Compound, Symmetry, Case, Theory, Remark, Result, lab value
VNbO₅(001) surface, P4/n, -, r2SCAN, -, surface energy 0.34 J/m², -
Au₃K₂Te₃, P6₃/mcm, -, r2SCAN, -, shear modulus 11 GPa; Young's modulus 28 GPa, -
ScH₂Br, P2₁/c, -, an optimally tuned hybrid (PBE-based), -, tuned share of exact exchange at short range 28.5 %; spread of the Wannier function that it's tuned on 1.65 Å², -
Zn₆PtRu₂, I4/mmm, -, r2SCAN, -, density 10.64 g/cm³; energy above competing phases 130 meV/atom; cohesive energy 3.16 eV/atom; states at Fermi level 0.48 per eV per atom, -
Ni₃Sb₂Se, Cmcm, -, r²SCAN+rVV10, -, volume 16.4 Å³ per atom, -
TiRu₂Ge, P6₃/mmc, -, HSE06, -, largest atomic moment 0.11 μB; magnetisation 0.07 T, -
CaGeAs, P21/m, -, r²SCAN+rVV10, -, formation energy -0.76 eV per atom, -
NaDyO2, R-3m, -, r²SCAN+rVV10, -, electron effective mass 0.63 electron masses, -
Sn₂Ni₂₁B₆(111) surface, Fm3̄m, slab: large, r2SCAN, -, adsorption energy of H by r2SCAN -0.78 eV; adsorption energy of CH3 by r2SCAN 0.13 eV; adsorption energy of H less that of CH3 by r2SCAN -0.91 eV, -
MoAlGa₆In₈F₃₂, P2/m, -, r²SCANh, the magnetic order is undecided, magnetic moment 0.06 μB per atom, -
SnAs₃, R3̄m, -, r2SCAN, -, formation energy -0.04 eV per atom, -
Dy₅WB₆O₁₈, P1̄, -, r2SCAN, -, volume 11.5 Å³ per atom, -
GdNaCs₂H₄F₂, Imm2, -, r²SCAN+rVV10, -, shear modulus 16 GPa; Young's modulus 40 GPa, -
Cs2SnWN4, Imm2, (100) surface, r²SCAN+rVV10, -, surface energy 0.32 J/m², -
SiAs₂O₅, P2₁, -, HSEsol, -, calculated least direct gap 5.45 eV; calculated band gap with spin-orbit coupling 5.34 eV; density 3.56 g/cm³; energy above competing phases 51 meV/atom, -
Pd₂CaB(202̄1) surface, P6₂22, -, r2SCAN, -, surface energy 1.33 J/m², -
Hf₅RbN₆, P6₃/mmc, -, r2SCAN, -, formation energy -1.71 eV per atom, -
Ti₂SiC MAX phase, -, -, r²SCAN+rVV10, -, volume 12.8 Å³ per atom, -
Hf₂BaN₃, P3̄m1, -, r2SCAN, -, calculated band gap 0.00 eV, -
C11b niobium disilicide, I4/mmm, -, "RPA on RPBE's orbitals, for r²SCAN's lowest face", -, surface energy by the RPA 1.89 J/m², -
ZnRh₂W, Fm3̄m, -, r2SCAN, the magnetic order is undecided, magnetic moment 0.25 μB per atom, -
GaSc₂Te, Cmcm, -, r2SCAN, -, formation energy -1.02 eV per atom, -
Si12B4C15, I-43m, -, HSE06, -, calculated band gap 0.66 eV, -
betaII-lithium orthovanadate, -, -, r²SCAN+rVV10, -, volume 10.3 Å³ per atom, volume = 10.65 Å³/atom (diffraction)
bismuth vanadate, P4̄3m, -, r2SCAN, -, volume 17.1 Å³ per atom, BiVO4 (Pbcn): volume = 13.51 Å³/atom (diffraction)
CaHf2ZrN4, R-3m, (01-15) surface, r2SCAN, -, surface energy 1.72 J/m², -
TiSi₂N₄(0001) surface, P3̄m1, -, r²SCAN+rVV10, -, semilocal electron affinity 5.33 eV; semilocal ionisation energy 6.22 eV, -
ordered In₁.₅Ga₀.₅O₃, Pna2₁, -, "the study of doping limits (r²SCAN, against HSE06's band edges)", -, p-type doping limit above the valence-band top 1.59 eV; n-type doping limit below the conduction-band bottom -1.65 eV, -
AlInO₃, R3c, -, HSE06, -, "least vertical distance from the electrons' band to the next, near its edge, in HSE06, up to 5 eV 2.24 eV", -
BiY₂RbTe₂(011̄1) surface, P3̄m1, -, r²SCAN+rVV10, -, surface energy 0.57 J/m², -
ZnCaBa, P3̄m1, -, r2SCAN, -, density 3.27 g/cm³; cohesive energy 2.01 eV/atom; states at Fermi level 0.94 per eV per atom, -
GaIn₃Ni₈N₂(001) surface, P2₁/m, non-spin-polarized, r2SCAN, -, surface energy 1.04 J/m², -